Simulation summary

According to DFT (PBEsol), VRuSi in F-43m has a lattice parameter a of 5.657 angstrom, a density ρ of 6.607 g/cm3 and an average nearest-neighbor distance of 2.450 angstrom.

At the DFT (PBEsol) level, trigonal SrAl2Si2 in P-3m1 shows a ΔEf of -0.31 eV atom⁻¹.

At the PET-OMAD-S (machine-learned potential) level, tetragonal In2GaPSb2 in I-4m2 shows a bulk modulus B of 50 GPa.

According to DFT (r2SCAN), rock-salt ZrN in Fm-3m (at 7.5 GPa) has a total EPC strength λ of 0.797 and an electron mean free path λ (300 K) of 5.306 nm. Experiment gives ZrN (Fm-3m) at ambient pressure an electron–phonon coupling constant of 0.6266 (by McMillan's formula).